Calculated properties

According to PET-OMat-S (machine-learned potential), NbNiCu2 [F-43m] (remark: without LO-TO splitting) has a maximum zone-center phonon frequency (no LO-TO splitting) of 233 1/cm. According to revPBE, gamma-nickel has a near-Fermi-level density of states (DOS, window half-width ≈ 0.2 eV) of 1.586 states/eV per atom, a ⟨v_F⟩ of 2.940 10⁵ m/s, a spin polarization P close to the Fermi level of -78.66 % and a largest atomic spin magnetic moment of 0.653 μB. In the lab, it shows an ordered moment of 0.62 μB (for Ni, neutron scattering). At the B3LYP level, Mg2CdHg2Te5 [I-4m2] shows a calculated lowest direct band-gap energy E_dir of 1.640 eV. According to DFT (r2SCAN), TlCr3TaO9 [P-6c2] has a net spin moment of 0.43 μ_B/atom. At the DFT-PBEsol level, beta-trisilicon tetranitride shows a calculated E_gap of 4.14 eV. As measured, Si3N4 (γ, spinel, Fd-3m) has a band gap of 5.05 eV. At the DFT-PBE level, CuGaPCl [R3m] (uniaxial strain ∥ [0001]: +1.5%) shows a frequency of the lowest Γ-point optical mode (negative values denote imaginary frequencies) of 29.70 1/cm. At the r²SCAN+D3(BJ)-ATM level, ScGaO3 [R3c] shows a heat of formation of -2.96 eV/atom. According to DFT-PBEsol, Rb4HCl3 [P4/mmm] has a lattice parameter a of 4.568 Å, a c-axis lattice parameter of 12.82 Å, a ρ of 2.788 g/cm^3, an average distance from each atom to its closest neighbor of 3.153 Å, a minimum first-shell distance around H of 3.083 Å and a largest H–ligand distance in the first coordination shell of 3.230 Å. According to DFT-PBEsol, ZrSnGe4Si2O16 [Cm] (uniaxial strain ∥ [001]: -2.4%) has a hole conductivity effective mass (directional harmonic mean) of 1.481 m0, a strain energy of 5.349 meV/atom and a longitudinal stress in uniaxial tension (+) or compression (−) of -6.956 GPa. According to DFT-PBE, GaAl2BN4 [Cm] has an electron effective mass m* of 0.33 m0. At the SevenNet-l3i5 (machine-learned potential) level, NiAuSn8 [C222] (under biaxial strain of +2% in the (001) plane) shows a mean atomic volume of 25.2 Å³/atom. According to DFT-PBEsol, tin monocarbide (SnC) [P6_3mc] (uniaxial strain ∥ [1-100]: -0.8%) has a mean atomic volume of 15.8 Å³/atom.